Computed values

According to DD-r2SCANH, Rb2GeH5F [I4mm] (on the lattice of Rb2SiH5F) has a computed band gap of 4.41 eV. At the r2SCAN level, Hf2CoCu3Al2 [P3m1] (+0.8% uniaxial strain along [11-20]) shows a volume of 14.8 Å³/atom. According to LAK, GaFe6Ge [P4/mmm] has a density of states within about 0.2 eV of the Fermi level of 0.400 states/eV per atom, a spin polarisation near the Fermi level of -5.82 % and a largest spin moment on one atom of 2.744 μB. At the SCAN+rVV10 level, Al3B5N5P3 [P3m1] shows a volume of 10.5 Å³/atom. According to HSE06, YGe [F-43m] has a density of states within about 0.2 eV of the Fermi level of 1.688 states/eV per atom and a mean Fermi velocity of 2.000 10⁵ m/s. According to vdW-DF, Fe5Pb [P4/mmm] (spins alternating (110) planes) (remark: doubtful: it includes the strain energy of another functional's geometry) has an energy relative to the ferromagnetic start of 234.7 meV per Fe atom. At the SevenNet-l3i5 (machine-learned potential) level, Pd2CoFe [Pmmm] shows a bulk modulus of 185 GPa. At the r2SCAN level, ScSiGeTaO8 [I-4m2] (+2.4% equibiaxial strain in (001)) shows a volume of 11.2 Å³/atom. At the r2SCAN level, HgZnSSe [P3m1] shows a computed smallest direct gap of 0.712 eV. Experimentally, ZnSrO2 (Pnma) has a volume of 13.90 Å³/atom (diffraction). According to r2SCAN, ZnSrO2 [Cmcm] has a volume of 13.8 Å³/atom. As measured, C14H8ClNO2 (P212121) at ambient pressure has a volume of 10.99 Å³/atom (294 K, diffraction). At the r2SCAN+D4 level, C14H8ClNO2 [P212121] (at 4.5 GPa) shows a volume of 8.6 Å³/atom. At the r2SCAN level, SiSn [Cm] (-1.5% biaxial strain in the (001) plane, other dimensions held) shows an energy relative to the unstrained cell of 6.126 meV/atom and a mean in-plane stress, positive in tension of -2.263 GPa. According to PET-OMAD-S (machine-learned potential), CuPt7 [Fm-3m] (+1% uniaxial deformation along [111]) has an energy relative to the unstrained cell of 1.064 meV/atom and a uniaxial stress, positive in tension of 2.309 GPa. At the PBEsol level, NiPdLa2Sb2 [P-6m2] shows an elastic constant C33 of 96.45 GPa, an elastic constant C44 of 40.86 GPa, a Poisson's ratio (Hill average) of 0.333, a longitudinal speed of sound in a polycrystal of 4.087 km/s, a transverse speed of sound in a polycrystal of 2.045 km/s and an elastic Debye temperature of 237.4 K. At the r2SCAN level, TiAl3-type Pd3In [I4/mmm] shows a volume of 16.1 Å³/atom. At the r2SCAN+D3(BJ) level, C7H9NO2S [P1] (1 GPa) (remark: doubtful: the cell isn't fully relaxed) shows a hole mass (harmonic mean over directions) of 2.747 m_e. At the MS0 level, GeTiO3 [I4/m] (remark: doubtful: it includes the strain energy of another functional's geometry) shows a formation energy of -2.36 eV/atom. At the r2SCAN+D3(BJ) level, ZrHf3S5Te3 [P3m1] (+0.8% equibiaxial strain in (0001)) shows a strain normal to the (0001) plane of -0.434 %. At the PET-OMat-S (machine-learned potential) level, AlGa3BN5 [R3m] (remark: without LO-TO splitting) shows a highest zone-center phonon frequency of 1078 cm-1. According to LDA, PtRb4As2 [R-3m] (remark: doubtful: it includes the strain energy of another functional's geometry) has a formation energy of -0.35 eV/atom. According to rVV10, C14H16N2O6 [P-1] (2 GPa) has a lowest optical phonon at the zone centre (negative if imaginary) of 67.33 cm⁻¹. At the optB88-vdW level, Ir4FeLa2Ge3 [P-4m2] (remark: not the ground state) shows a net magnetic moment of 0.25 μB/atom. According to PBEsol, Fe5PtCoNi3 [P4mm] has a lattice constant a of 2.557 Å, a lattice constant c of 17.41 Å, a density of 10.34 g/cm³, a mean distance to the nearest neighbour of 2.479 Å, a shortest distance from Fe to its first shell of neighbours of 2.444 Å and a longest distance from Fe to its first shell of neighbours of 2.658 Å. According to HSE06, SnHgCu2SeTe3 [Ama2] (remark: doubtful: it includes the strain energy of another functional's geometry) has a formation energy of -0.29 eV/atom.